Simulation summary

SnSi3 (space group P-3m1), +4.5% uniaxial strain along [0001]
functional: r²SCAN
volume: 24.2 Å³/atom

CsCl-type CdO
functional: DFT-LDA
volume: 11.7 Å³/atom
observed: CdO (Fm-3m): volume 12.94 Å³/atom (diffraction)

Mg2Zn2S3Te (space group P3m1)
functional: r²SCAN
volume: 23.4 Å³/atom

Zr2InN (space group R-3m)
functional: r²SCAN
volume: 17.5 Å³/atom